First-principles data

| Compound | Space group | System | experimental value | Method | Remark | Result |
|---|---|---|---|---|---|---|
| Ta-Ni-Ga compound TaNiGa | P-6m2 | - | - | OFR2 | - | density of states within about 0.2 eV of the Fermi level 0.748 states/eV per atom; mean Fermi velocity 2.862 10⁵ m/s |
| Ir-Ni-Cu compound IrNiCu | I4mm | at a pressure of 7.5 GPa | - | r2SCAN+SOC | - | density of states within about 0.2 eV of the Fermi level 1.206 states/eV per atom; mean Fermi velocity 2.624 10⁵ m/s |
| CuBiOTe | P4/nmm | -1.5% uniaxial strain along [100] | - | DFT-r2SCAN | - | density of states within about 0.2 eV of the Fermi level 0.054 states/eV per atom; energy relative to the unstrained cell 1.465 meV/atom; uniaxial stress, positive in tension -1.633 GPa |
| La3CAs | Pm-3m | - | - | r2SCAN+D3(BJ) | - | density of states within about 0.2 eV of the Fermi level 0.692 states/eV per atom |
| In5PAs2Sb2 | C2/m | [001]–[010] shear strain: +6.75% | - | DFT (LDA) | - | density of states within about 0.2 eV of the Fermi level 0.508 states/eV per atom |
| MoPt | Pmma | -2.4% biaxial strain in the (010) plane, other dimensions held | - | DFT-r2SCAN | - | density of states within about 0.2 eV of the Fermi level 0.668 states/eV per atom; mean Fermi velocity 3.920 10⁵ m/s; energy relative to the unstrained cell 42.57 meV/atom; mean in-plane stress, positive in tension -19.81 GPa |
| Rh5Au | P4/mmm | - | - | DFT (LDA) | - | density of states within about 0.2 eV of the Fermi level 1.351 states/eV per atom |
| hafnium(IV) telluride | P-3m1 | at a pressure of 1 GPa | - | optB88-vdW | - | density of states within about 0.2 eV of the Fermi level 0.199 states/eV per atom; mean Fermi velocity 3.730 10⁵ m/s |
| V2TiSiC4 | P3m1 | +0.75% uniaxial strain parallel to [0001] | - | DFT-HSE06 | - | density of states within about 0.2 eV of the Fermi level 0.278 states/eV per atom; energy relative to the unstrained cell 0.544 meV/atom; uniaxial stress, positive in tension 2.045 GPa |
| Nb3Pd2 | I4/mmm | +3% biaxial strain in the (001) plane | - | TPSS | - | density of states within about 0.2 eV of the Fermi level 0.895 states/eV per atom |
| Ti-Ru-Co-Al compound Ti3Ru2CoAl3 | P-62m | - | - | r2SCAN+rVV10 | - | density of states within about 0.2 eV of the Fermi level 0.634 states/eV per atom |
| indium aluminum gallium telluride (In2AlGaTe4) | I-42m | - | - | WC | - | density of states within about 0.2 eV of the Fermi level 0.148 states/eV per atom |
| La2InCd | P4/mmm | - | - | DFT-PBEsol | - | density of states within about 0.2 eV of the Fermi level 1.132 states/eV per atom; mean Fermi velocity 2.650 10⁵ m/s |
| hafnium carbide (Hf2C) | P-31m | lattice fixed to that of Nb2C | - | DFT-r2SCAN | - | density of states within about 0.2 eV of the Fermi level 0.797 states/eV per atom |
| L12 FePt3 | - | +1.6% biaxial strain parallel to (001) | unstrained FePt3 (Pm-3m): ordered moment = 3.3 μB (for Fe, neutron diffraction) | DFT-HSE06 | not the ground state | density of states within about 0.2 eV of the Fermi level 0.348 states/eV per atom; spin polarisation near the Fermi level -20.24 %; largest spin moment on one atom 3.860 μB; energy relative to the unstrained cell 7.279 meV/atom; mean in-plane stress, positive in tension 4.575 GPa |
| Ca-Ni-Zn compound CaNiZn | Imma | lattice fixed to that of CaNiAu | - | DFT-HSE06 | - | density of states within about 0.2 eV of the Fermi level 0.492 states/eV per atom |
| Zr3Ti3Ge2As | P-62m | +2% biaxial strain in the (0001) plane | - | r2SCAN+D3(BJ) | - | density of states within about 0.2 eV of the Fermi level 0.360 states/eV per atom; mean in-plane stress, positive in tension 4.553 GPa |
| Ti-Zn compound Ti4Zn | I4/mmm | - | - | DFT-PBEsol | - | density of states within about 0.2 eV of the Fermi level 1.200 states/eV per atom; shear modulus (Hill average) 42.84 GPa; Young's modulus (Hill average) 114.4 GPa; elastic constant C11 167.0 GPa; elastic constant C12 72.02 GPa; elastic constant C13 103.6 GPa |
| Ti-Ni-Co-Al compound TiNiCoAl | F-43m | - | - | DFT (LDA) | - | density of states within about 0.2 eV of the Fermi level 0.890 states/eV per atom; mean Fermi velocity 2.687 10⁵ m/s |
| Zr-Hf-Ir compound Zr2Hf3Ir | R-3m | - | - | rev-vdW-DF2 | - | density of states within about 0.2 eV of the Fermi level 1.011 states/eV per atom |
| zirconium tantalum niobium silicide (ZrTa2NbSi2) | Cm | - | - | r2SCAN+SOC | - | density of states within about 0.2 eV of the Fermi level 0.580 states/eV per atom |
| titanium molybdenum nitride (Ti2Mo2N3) | I4/mmm | - | - | DFT-r2SCAN | - | density of states within about 0.2 eV of the Fermi level 0.371 states/eV per atom |
| calcium iron silicide (CaFe2Si2) | I4/mmm | -1% uniaxial strain parallel to [100] | - | SCAN+rVV10 | - | density of states within about 0.2 eV of the Fermi level 0.410 states/eV per atom; spin polarisation near the Fermi level 48.32 %; largest spin moment on one atom 2.149 μB; energy relative to the unstrained cell 0.413 meV/atom; uniaxial stress, positive in tension -1.067 GPa |
| Sr-Li-Al compound SrLi2Al3 | P6/mmm | - | - | LAK | - | density of states within about 0.2 eV of the Fermi level 0.375 states/eV per atom |
| Pt5InP | P4/mmm | - | - | DFT-r2SCAN | - | density of states within about 0.2 eV of the Fermi level 0.171 states/eV per atom |
| Ba-Ca-Zn compound BaCaZn | P4/nmm | - | - | r2SCAN+SOC | - | density of states within about 0.2 eV of the Fermi level 0.913 states/eV per atom |
| AlB2-type chromium diboride | - | [1-100]–[11-20] shear strain: +0.75% | CrB2 (P6/mmm): ordered moment = 0.5 μB (for Cr, in a cycloidal order, by neutron scattering, on a very thin sample) | LAK | - | density of states within about 0.2 eV of the Fermi level 0.300 states/eV per atom; mean Fermi velocity 4.382 10⁵ m/s; spin polarisation near the Fermi level 54.85 %; largest spin moment on one atom 2.318 μB; energy relative to the unstrained cell 0.383 meV/atom; shear stress 2.019 GPa |
| Nb2CN | Pmmn | - | - | DFT-PBEsol | - | density of states within about 0.2 eV of the Fermi level 0.417 states/eV per atom |
| Ba-Ir-Ni-Zn compound BaIrNiZn | R3m | - | - | DFT-PBEsol | - | density of states within about 0.2 eV of the Fermi level 0.559 states/eV per atom; mean Fermi velocity 3.632 10⁵ m/s; shear modulus (Hill average) 25.86 GPa; Young's modulus (Hill average) 69.98 GPa; elastic constant C11 186.8 GPa; elastic constant C12 85.85 GPa |
| B19 CdAu | - | lattice fixed to that of ZrAu | - | DFT-PBEsol | - | density of states within about 0.2 eV of the Fermi level 0.308 states/eV per atom; mean Fermi velocity 11.54 10⁵ m/s; Drude plasma energy (mean over directions) 8.732 eV; resistivity times mean free path, ρλ (mean over directions) 8.911 10⁻¹⁶ Ω m² |
| Sc2SbO2 | I4/mmm | - | - | OFR2 | - | density of states within about 0.2 eV of the Fermi level 0.119 states/eV per atom |
| Ag-Al compound Ag4Al3 | Immm | -2% biaxial strain parallel to (001) | - | DFT-r2SCAN | - | density of states within about 0.2 eV of the Fermi level 0.227 states/eV per atom; energy relative to the unstrained cell 6.797 meV/atom; mean in-plane stress, positive in tension -3.454 GPa |